DFT results

| crystal | symmetry | system | experiment | functional | remark | result |
|---|---|---|---|---|---|---|
| MgCd₂HgTe₄ | I-42m | - | - | DFT-PBEsol | - | C13 34.65 GPa; C33 51.13 GPa; C44 18.85 GPa; Poisson's ratio νH in the Hill approximation 0.350; vL (polycrystal) 3.139 km/s; vt (polycrystal) 1.509 km/s |
| AlInSi₂S₆ | Cm | uniaxially strained by +1.2% along [100] | - | r²SCAN+D3(BJ) | - | volume per atom 20.9 A^3/atom |
| CaAuAgGe₂ | I-4m2 | lattice parameters set to CaAuCuGe₂ values | - | DFT-r2SCAN | without LO-TO splitting | highest phonon wavenumber at q = 0 (without LO–TO splitting) 302 cm-1 |
| In₃AlN₂As₂ | Cm | lattice parameters set to Ga₃AlN₂As₂ values | - | PET-OMat-S (machine-learned potential) | without LO-TO splitting | highest phonon wavenumber at q = 0 (without LO–TO splitting) 666 cm-1 |
| BaCoF6 | R-3m | - | - | DFT-PBEsol | - | total magnetic moment per atom 0.12 Bohr magnetons per atom |
| Cd2HgZnSe4 | Pmm2 | - | - | optB88-vdW | doubtful: it includes the strain energy of another functional's geometry | formation energy from the elements -0.49 eV atom⁻¹ |
| ZrPtGe | P-62m | - | ZrPtGe (Pnma): volume = 16.91 Å³/atom (295 K, diffraction) | DFT-r2SCAN | - | volume per atom 17.2 A^3/atom |
| beta-BeO | - | uniaxially strained by -0.5% along [001] | unstrained BeO (P42/mnm): volume = 6.97 Å³/atom (diffraction) | r²SCAN-L | - | volume per atom 7.1 A^3/atom |
| In2GaAl2As5 | I-4m2 | on the lattice of In2GaAl2P5 | - | GW (G₀W₀@HSE06) | - | calculated bandgap 1.79 eV |
| Ti3P4 | Pnma | - | - | PET-OMat-S (machine-learned potential) | - | lowest zone-centre optic mode frequency (negative when imaginary) 35.26 cm-1 |
| K2SeS | P63mc | +1.5% biaxial strain in the (0001) plane | - | DFT-r2SCAN | - | volume per atom 32.6 A^3/atom |
| TiIrCu | Cmcm | - | - | BEEF-vdW | - | volume per atom 14.4 A^3/atom |
| MgTiF₆ | Fm-3m | - | - | MGGAC | - | calculated lowest direct bandgap 5.443 eV |
| Zr₄GaSnC₂ | P-6m2 | - | - | DFT-r2SCAN | - | density of electronic states g(E) within roughly 0.2 eV on either side of the Fermi level 0.284 states/eV per atom |
| C₂F₄ | P2₁/c | under 3 GPa pressure | - | HSE06+D3 | - | volume per atom 10.9 A^3/atom |
| Ag₂GeS₂Se | Cmc2₁ | - | - | DFT-r2SCAN | doubtful | hole effective mass mh* harmonically averaged over directions 0.829 m_0 |
| Hf₂ZrSnSe₈ | P3m1 | - | - | HSE06+D3(BJ) | - | calculated lowest direct bandgap 1.582 eV |
| Si₇C | P-4m2 | (110) biaxial strain, ε = -0.8% | - | PET-OMAD-S (machine-learned potential) | - | directionally averaged lattice thermal conductivity κL at 300 K 35.99 W/m-K; 300 K lattice thermal conductivity (LTC) transverse to the c axis 39.92 W/m-K; κph ∥ c at 300 K 28.12 W/m-K; isotopically pure lattice thermal conductivity κ_pure at 300 K, averaged over x, y and z 36.97 W/m-K |
| Ga₅As₄Sb | I-4m2 | - | - | DFT-r2SCAN | - | volume per atom 23.9 A^3/atom |
| Zr2FeZn3 | R-3m | - | - | vdW-DF-cx | - | total magnetic moment per atom 0.00 Bohr magnetons per atom |
| Ba₂Cd₂Au₄ZnHg | C222 | - | - | PET-MAD-S 1.6 (machine-learned potential) | - | bulk modulus K 58 GPa |
| EuVNiAs₂ | I-4m2 | - | - | DFT-HSE06 | - | total magnetic moment per atom 1.66 Bohr magnetons per atom |
| Rb₂CaThS₄ | P2/m | - | - | DFT-r2SCAN | - | formation energy from the elements -2.10 eV atom⁻¹ |
| IrPtCu | P4/nmm | - | - | MACE-MPA-0 (machine-learned potential) | - | C44 124.0 GPa; Poisson's ratio νH in the Hill approximation 0.304; vL (polycrystal) 4.606 km/s; vt (polycrystal) 2.443 km/s; θD from the mean sound velocity 336.7 K |